Computed values

Experiment gives BaMnSb2 (I4/mmm) a volume of 31.22 Å³/atom (diffraction). Within PET-OMat-S (machine-learned potential), BaMnSb2 [I4/mmm] is found to have an atomic volume of 30.5 Å^3/atom.